Task: estimate the DFT (PBEsol) result for ordered RbI₀.₂₅Cl₁.₇₅ [Amm2, no. 38] (remark: doubtful).
Answer: m_e* 1.27 m_e

Task: estimate the r2SCAN+D3(BJ) result for a 2D sheet of ordered In₀.₇₅Ga₀.₂₅Te₀.₁₂₅Se₀.₈₇₅ [Cm, no. 8] (1 ML) (remark: doubtful).
Answer: EA 4.05 eV

Q: What does hybrid DFT (HSE06) give for BaSrZnP₂(100) [Cmc2₁, no. 36] (4.2 Å thick layer)?
A: The EA is 1.30 eV.

Q: What does DFT (PBEsol) give for La replacing Ce (La_Ce) in CsCeCuS₃ [Cmcm, no. 63] (site fraction 1/6)?
A: The substitution energy is 0.83 eV.

Q: What does DFT (r2SCAN) give for Pb substituting for Ca in orthorhombic CaZrO3 [Pnma] (1 in 8)?
A: The calculated largest spacing between adjacent energy levels near the Fermi level is 3.794 eV and the calculated ε(lowest unoccupied) − ε(highest occupied) is 3.794 eV.

Q: What does DFT (r2SCAN) give for a neutral Pd vacancy (site 1 of 4) in ZrPd9Sb2 [P4/mmm] (24-atom cell)?
A: The near-Fermi-level density of states (DOS, window half-width ≈ 0.4 eV) is 0.461 states/eV per atom.

Task: estimate the SCAN+rVV10 result for neutral Li at an interstitial site (Liᵢ) in Sr₂BeP₂ [Cmc2₁, no. 36] (vs. pure elements, 30 atoms/cell) (remark: doubtful: it includes the strain energy of another functional's geometry).
Answer: formation enthalpy 0.07 eV

Task: estimate the DFT (r2SCAN) result for Mo replacing W (Mo_W) in WRh₆Sn [P4/mmm, no. 123] (site fraction 1/4).
Answer: lattice parameter along the a axis 3.872 Å, unit cell dimension c 7.780 Å, ⟨d_NN⟩ (dopant site, 12-fold coordination) 2.695 Å and volume change per atom -0.049 %

Task: estimate the DFT (r2SCAN) result for La₃Pd₂NiSn₃(101̄0) [P6̄2m, no. 189] (13.1 Å thick layer).
Answer: surface formation energy 1.10 J/m^2

Task: estimate the DFT (r2SCAN) result for Zn replacing Cu (Zn_Cu) in Ca₃Cu₂ [P4/mbm, no. 127] (site fraction 1/12).
Answer: substitution energy -0.36 eV

Task: estimate the DFT (r2SCAN) result for MgGa₃(111) [Pm3̄m, no. 221] (4.8 Å thick layer).
Answer: ⟨d_NN⟩ 2.893 Å, slab thickness d between the centres of the outermost atoms 2.529 Å and minimum distance between any two atoms 2.882 Å

Task: estimate the DFT (PBEsol) result for V₂Al₃(100) [P4/m, no. 83] (9.0 Å thick layer).
Answer: workfunction 3.98 eV

Q: What does DFT (PBEsol) give for orthorhombic ZnGeN₂(010) (12.8 Å thick layer)?
A: The ⟨d_NN⟩ is 1.881 Å, the slab thickness d between the centres of the outermost atoms is 11.61 Å and the minimum distance between any two atoms is 1.778 Å.

Q: What does PBEsol+D3(BJ) give for neutral antisite Al on the In sublattice (Al_In) in ordered Zr₃In₀.₅Al₀.₅ [Pm3̄, no. 200] (supercell of 32 atoms)?
A: The near-Fermi-level density of states (DOS, window half-width ≈ 0.4 eV) is 1.073 states/eV per atom.

Task: estimate the vdW-DF2 result for Cu replacing Au (Cu_Au) (6-fold site) in Au₇ZnIn₂Sb₂ [Fmmm, no. 69] (site fraction 1/14) (remark: doubtful: it includes the strain energy of another functional's geometry).
Answer: substitution energy 0.32 eV

Task: estimate the TASK result for Ag replacing Se (Ag_Se) (site 2 of 2) in beta-SeO₂ (site fraction 1/8).
Answer: calculated largest spacing between adjacent energy levels near the Fermi level 2.757 eV and calculated ε(lowest unoccupied) − ε(highest occupied) 0.038 eV

Task: estimate the SevenNet-0 (machine-learned potential) result for a neutral Mg vacancy defect (v_Mg) (7-fold site) in CaMg₂AsSb [P3m1, no. 156] (vs. pure elements, 45 atoms/cell).
Answer: formation enthalpy 1.37 eV

Q: What does GAM give for In replacing Hg (In_Hg) (site 3 of 4) in ordered Mg₀.₂Hg₀.₈Te [Cm, no. 8] (site fraction 1/12) (remark: doubtful: it includes the strain energy of another functional's geometry)?
A: The substitution energy is -0.32 eV.

Q: What does PET-OMAD-S (machine-learned potential) give for Mo replacing W (Mo_W) (next to 2 S and 4 Se) in W₃ReSSe₇ [P1, no. 1] (site fraction 1/6) (remark: doubtful: it includes the strain energy of another functional's geometry)?
A: The substitution energy is -0.27 eV.

Task: estimate the vdW-DF3-opt1 result for ordered In₀.₄Ga₀.₆P₀.₄Sb₀.₆ [Cm, no. 8] (remark: doubtful: it includes the strain energy of another functional's geometry).
Answer: ΔE_f -0.15 eV/atom

Q: What does hybrid DFT (HSE06) give for Ag2Zn2Sn [P4/mbm] (remark: doubtful: it includes the strain energy of another functional's geometry)?
A: The ΔE_f is 0.07 eV/atom.

Task: estimate the LDA+U result for MgVO₃ [Cmcm, no. 63].
Answer: max. atomic spin moment m_s 1.025 Bohr magnetons

Q: What does hybrid DFT (HSE06) give for Sc₂As(101̄0) [P6̄2m, no. 189] (6.3 Å thick layer) (remark: doubtful: it includes the strain energy of another functional's geometry)?
A: The surface formation energy is 1.10 J/m^2.

Q: What does DFT (PBEsol) give for Zr₃SiN [Cmcm, no. 63]?
A: The elastic-constant Debye temperature T_D is 517.3 K.

Task: estimate the HISS result for MgRuCoGe [F-43m].
Answer: near-Fermi-level density of states (DOS, window half-width ≈ 0.4 eV) 0.241 states/eV per atom

Q: What does DFT (PBEsol) give for Cu replacing Au (Cu_Au) (site 2 of 2) in ScRhAu₂ [I4̄m2, no. 119] (site fraction 1/16)?
A: The near-Fermi-level density of states (DOS, window half-width ≈ 0.4 eV) is 0.481 states/eV per atom.

Q: What does hybrid DFT (HSE06) give for Rh replacing Sr (Rh_Sr) in scheelite-type SrMoO₄ [I4₁/a, no. 88] (site fraction 1/4)?
A: The substitution energy is 7.81 eV.

Task: estimate the DFT (r2SCAN) result for Au substituting for Pd (site 3 of 3) in La2Pd4InSi3 [P-4m2] (1 in 16).
Answer: substitution energy 0.43 eV

Q: What does mBEEF give for ordered Zr₃NiSi₂.₅Ge₀.₅ [P1, no. 1] (middle pair)?
A: The near-Fermi-level density of states (DOS, window half-width ≈ 0.4 eV) is 0.466 states/eV per atom.

Q: What does hybrid DFT (HSE06) give for PtNi₃Ge₂ [P4mm, no. 99]?
A: The ΔE_f is -0.40 eV/atom.

Task: estimate the DFT (r2SCAN) result for orthorhombic CaF₂.
Answer: mean atomic volume 12.3 A^3/atom
Measurements on CaF2 (Fm-3m) find a volume of 13.50 Å³/atom (100 K, diffraction).

Task: estimate the DFT (PBEsol) result for Br substituting for S in Sr2SnO2S2 [C2/m] (1 in 8).
Answer: calculated largest spacing between adjacent energy levels near the Fermi level 1.971 eV and calculated ε(lowest unoccupied) − ε(highest occupied) 0.000 eV